DFT-LDA run on AlB2-type BaGa₂ finished: average volume per atom = 26.9 Å^3/atom
AM05 run on Tl₂SCl₄IBr [I4mm, No. 107] finished: average volume per atom = 29.9 Å^3/atom
DFT (PBEsol) run on Ga₃NAs₂ [I4̄m2, No. 119] finished: average volume per atom = 18.3 Å^3/atom
DFT (PBEsol) run on Hf₂ZrTiO₈ [Cmm2, No. 35] finished: average volume per atom = 12.0 Å^3/atom
HSE03 run on ZrTa₂Nb₃ [P4/mmm, No. 123] finished: average volume per atom = 18.8 Å^3/atom
DFT (r2SCAN) run on WRh₃ [P6₃/mmc, No. 194] finished: average volume per atom = 14.0 Å^3/atom; vs measured: volume 14.00 Å³/atom (diffraction)
DFT (PBEsol) run on Rb₂ZnGeSe₄ [I4̄2m, No. 121], -2% biaxial strain in the (100) plane finished: average volume per atom = 26.6 Å^3/atom
DFT (r2SCAN) run on RuGe [Pm3̄m, No. 221] finished: average volume per atom = 13.7 Å^3/atom